DFT results

## VTaSe₄ in P2/m
rev-vdW-DF2 results
volume: 21 Å³ per atom

## WCrN₂ in Pmm2, +0.8% (001) biaxial strain
MACE-MPA-0 (machine-learned potential) results
volume: 9 Å³ per atom

## Mg₃CdTe₄ in Pmm2
MACE-MPA-0 (machine-learned potential) results
volume: 35 Å³ per atom

## LiN₃ in R3̄m
SCAN+rVV10 results
volume: 11 Å³ per atom

## Ba₂Si₃O₈ in C2/m
MACE-MPA-0 (machine-learned potential) results
volume: 14 Å³ per atom
experiment: Ba2Si3O8 (P21): volume 15.67 Å³/atom (diffraction)

## cubic ZrN
MACE-MPA-0 (machine-learned potential) results
volume: 12 Å³ per atom
experiment: volume 11.99 Å³/atom (diffraction)

## C₆H₅BrN₂ in P1̄, external pressure of 4 GPa
HSE06+D3 results
volume: 10 Å³ per atom

## anatase TiO₂ in I4₁/amd
PBEsol+U results
volume: 12 Å³ per atom
experiment: volume 11.35 Å³/atom (298 K, diffraction)

## Ta₂PtTe₆ in C2/m, external pressure of 2 GPa
r2SCAN+D3(BJ) results
volume: 26 Å³ per atom

## K₆H₄ClF in C2/m
DFT (r2SCAN) results
volume: 23 Å³ per atom

## SrPd2SnP in I4mm, +2.4% biaxial strain in the (001) plane
DFT (r2SCAN) results
volume: 21 Å³ per atom

## Hf₄Ba₅O₁₃ in I4/mmm
DFT (PBEsol) results
volume: 15 Å³ per atom

## SiF₄ in I4̄3m
r2SCAN+D3(BJ) results
remark: doubtful: two programs disagree under rVV10
volume: 15 Å³ per atom
experiment: volume 15.83 Å³/atom (diffraction)

## In2Ga4P3Sb3 in P3m1
DFT (PBEsol) results
volume: 26 Å³ per atom

## Zn₂CaO₃ in Immm, external pressure of 15 GPa
hybrid DFT (HSE06) results
volume: 11 Å³ per atom

## SnRh₂Ba in R3̄m
r2SCAN+D3(BJ)+SOC results
volume: 25 Å³ per atom

## ZrGeO4 in P4/nbm, +1% biaxial strain in the (001) plane
DFT (PBEsol) results
volume: 10 Å³ per atom
experiment: unstrained ZrGeO4 (I41/a): volume 10.41 Å³/atom (diffraction)

## B11 AgTi in P4/nmm
DFT (r2SCAN) results
volume: 17 Å³ per atom
experiment: AgTi (P4/mmm): volume 17.17 Å³/atom (diffraction)

## AuMgBa₆ in I4/mmm
DFT (r2SCAN) results
volume: 50 Å³ per atom

## HfCaN₂O₈ in P3̄
DFT (r2SCAN) results
volume: 11 Å³ per atom

## C₆H₈N₃O₅Re in P1̄, external pressure of 4 GPa
rVV10 results
volume: 9 Å³ per atom
experiment: C6H8N3O5Re (P-1) at ambient pressure: volume 10.56 Å³/atom (292 K, diffraction)

## SnFBr in C2/m
optB88-vdW results
volume: 27 Å³ per atom

## Ni₂TiSi₆ in P3̄m1, -3% (0001) biaxial strain
MACE-MPA-0 (machine-learned potential) results
volume: 14 Å³ per atom

## Hg₂MgSTe₂ in Cm, external pressure of 1.5 GPa
DFT (PBEsol) results
volume: 30 Å³ per atom